1. PaGeS (space group P4/nmm): DFT-r2SCAN mean atomic volume 20 Å3/atom
2. Nb2Zr3Ge3B (space group P6_3/mcm): DFT-r2SCAN net magnetization 0.0 μB per atom
3. BaSn (space group Pm-3m): DFT-r2SCAN net magnetization 0.0 μB per atom
4. beta-SbO2: r2SCAN+rVV10 calculated bandgap energy 2.9 eV [measured: SbO2 (Pna21): band gap = 3.26 eV (powder, UV-vis absorption at room temperature)]
5. NbOIBr (space group C2): r2SCAN+rVV10 Fröhlich electron–LO-phonon coupling constant α for the conduction band 1.45, electron Fröhlich polaron binding energy E_pol 65.6 meV, Fröhlich α_h 3.08, hole Fröhlich polaron binding energy E_pol 167.6 meV, ⟨ħω_LO⟩ 47 meV, ε_static (polaron model input) 14.3
6. beta-VO5P, temperature: 300: DFT-PBEsol lattice thermal conductivity along the most conductive direction at 300 K from the Boltzmann transport equation with PBEsol 6.98 W m-1 K-1, PBEsol-BTE mean phonon thermal conductivity at 300 K neglecting phonon-isotope scattering 4.52 W m-1 K-1, 4ph share of the total scattering rate of heat-carrying phonons in a PBEsol phonon BTE calculation at 300 K 23 %, MFP above which phonons contribute half of κ_L at 300 K from the Boltzmann transport equation with PBEsol 9.1 nm, lattice thermal conductivity along the a axis at 300 K from the Boltzmann transport equation with the PBEsol functional 5.06 W m-1 K-1, PBEsol phonon thermal conductivity in the b direction at 300 K from Boltzmann transport theory 6.98 W m-1 K-1
7. HgSr2Li2 (space group I4/mmm): r2SCAN, for the best-conducting or the mean polarisation lowest plasmon excitation energy (polarization-averaged or polarized along the best-conducting direction) 6.79 eV
8. CsCdScTe3 (space group Cmcm): r2SCAN+rVV10 mean atomic volume 35 Å3/atom
9. Na2Ni3S4 (space group Fddd): DFT-HSE06 calculated bandgap energy 1.8 eV
10. Cr3Rb2Se4 (space group Cm): r2SCAN+rVV10 separation ΔE between the top valence band and the next lower band at the hole band edge 0.56 eV, minimum energy separation to the next conduction band for states near the CBM 0.68 eV, minimum VB1–VB2 splitting over states near the VBM 0.39 eV
11. AgLi3S2 (space group Ibam), gap: HSE06, wavelength: 589, thickness: 500: r2SCAN+rVV10 with independent particles and HSE06's gap independent-particle electronic dielectric constant 4.75
12. ZnYSi (space group P-6m2), wavelength: 510, thickness: 10: r2SCAN+rVV10, from the optical spectrum plasma frequency of the Drude term 4.51 eV
13. NbSe2Br2 (space group C2/m): r2SCAN+D4, averaged at 300 K ⟨m_h*⟩ 2.16 mₑ
14. Rb3Mg3H2F7 (space group Pmmm): r2SCAN+rVV10 mean atomic volume 13 Å3/atom
15. NbNaO2 (space group P-6m2): DFT-HSE06 mean atomic volume 11 Å3/atom [measured: NbNaO2 (P63/mmc): volume = 11.01 Å³/atom (diffraction)]
16. Al3Tl4Ge3O12Cl (space group P2_1): DFT-r2SCAN calculated density 5.30 g/cc, energy above the convex hull of competing phases 23 meV/atom, atomization energy per atom 4.92 eV atom⁻¹